DFT results

According to DFT-HSE06, monoclinic potassium copper hafnium selenide KCuHfSe₃ in P2₁/m has a calculated least direct gap of 1.15 eV and a calculated band gap with spin-orbit coupling of 1.11 eV. When it is measured, the band gap is 1.3 eV (powder, diffuse reflectance). At the DFT-r2SCAN level, orthorhombic barium strontium tantalum oxide BaSrTa₂O₇ in Immm shows a net magnetic moment of 0.00 μB/atom.